Computed values

Al3BP4 in Cm
functional: PBE0@PBE
calculated direct gap E_g,dir: 2.217 eV

(11-20) GePb3C3Sn surface in P3m1, slab thickness = 7.9 Å
functional: r2SCAN+rVV10
calculated direct gap E_g,dir: 0.407 eV

(11-20) CuLiS surface in P63/mmc, slab thickness = 7.8 Å
functional: B3LYP
calculated direct gap E_g,dir: 3.880 eV

(0001) alpha-quartz germanium(IV) oxide surface in P3221, slab thickness = 7.7 Å
functional: PBE+D3(BJ)
calculated direct gap E_g,dir: 2.669 eV
experimental value: bulk GeO2 (hexagonal, quartz type, P3121): band gap = 6.6 eV

(11-20) CdGePAs surface in R3m, slab thickness = 10.2 Å
functional: PBE
remark: doubtful: the gap is so narrow that the bands may be crossed or inverted
calculated direct gap E_g,dir: 0.253 eV

MgZn2O3 in C2, (100) surface, 9.7 Å film
functional: PBE
calculated direct gap E_g,dir: 1.804 eV
experimental value: MgZn2O3 (alloy, P63mc): band gap = 3.99 eV (film, optical transmission)

Bi3SbTe6 in Cm, 2D sheet, 1 layer thick
functional: PBEsol+D3(BJ)
remark: doubtful: the k-points may have missed a band edge, or a crossing of bands
calculated direct gap E_g,dir: 1.240 eV

Al4GaSb5 in R3m
functional: HSEsol
calculated direct gap E_g,dir: 1.318 eV
experimental value: Al0.8Ga0.2Sb (alloy, F-43m): band gap = 1.49 eV (300 K, cast ingot, p-type 8.6e17 to 2.8e18 cm-3, optical)